AuGa4AlSb6 in P3m1 / vdW-DF2 / DOS near EF (about ±0.4 eV): 0.335 states/eV per atom
Zr6PdSi2 in P-62m, No. 189 / HSE06 / calculated VBM–CBM gap: 0.00 eV
K3Rh3Te5Se in Cm / r2SCAN / largest normal-mode wavenumber at the simulation cell's Brillouin-zone center: 201.7 1/cm / formation energy referenced to the R-3m phases of KRhSe2 and KRhTe2: 10.51 meV atom⁻¹
InTe in R3m, No. 160 / r2SCAN+D3(BJ) / density: 5.597 g/cm3 / average nearest-neighbor distance ⟨dNN⟩: 2.813 Å / a-axis lattice constant: 4.318 Å / c-axis length: 26.72 Å / mean Te-site bond distance (CN = 3): 2.846 Å; vs observed: InTe (I4/mcm): density = 6.29 g/cm³ (298 K)
CaZnAl in P4/nmm, No. 129 / PBEsol / formation energy: -0.25 eV per atom
Ga3AsSb2 in P3m1, No. 156, at 8 GPa / r2SCAN / relative change in volume ΔV/V0: -10.25 %
WMnAl in I4mm, No. 107 / LAK / DOS near EF (about ±0.2 eV): 0.447 states/eV per atom / average band velocity magnitude at EF: 3.501 10⁵ m/s
TiGe2 in I4/mmm, No. 139 / LDA / volume per atom: 15.3 Å³/atom; vs observed: TiGe2 (Fddd): volume = 15.97 Å³/atom (diffraction)
Sr2Au2PSb in Amm2, No. 38 / r2SCAN / volume per atom: 25.9 Å³/atom
Hf3SSe4Te in P3m1, No. 156, +1% uniaxial strain along [11-20] / HSE06+D3(BJ) / DOS near EF (about ±0.2 eV): 0.110 states/eV per atom / E_strained − E_unstrained: 0.875 meV atom⁻¹ / axial stress under uniaxial loading (tensile positive): 1.152 GPa
ordered Sn0.375Ge0.625 in P-4m2, No. 115, +1.5% biaxial strain in the (110) plane, other dimensions held / r2SCAN / average nearest-neighbor distance ⟨dNN⟩: 2.619 Å / shortest bond length from Ge to its first coordination sphere: 2.551 Å / longest Ge–X distance (X = first-shell neighbor): 2.664 Å
InGa7Sb8 in R3m / PBEsol / B0: 50 GPa
CsRbLi2Hg2S4 in Cmm2, No. 35 / AM05 (remark: doubtful) / mh* (harmonic average over directions): 1.742 m_0
In3GaBi4 in P-4m2 / PET-OMAD-S (machine-learned potential) / softest optical mode frequency at q = 0 (negative if unstable): 22.42 1/cm
BaPdGe3 in I4mm, at 2 GPa / PBEsol / softest optical mode frequency at q = 0 (negative if unstable): 100.9 1/cm
MgGeAs2O8 in C2/m / MACE-MPA-0 (machine-learned potential) / volume per atom: 12.0 Å³/atom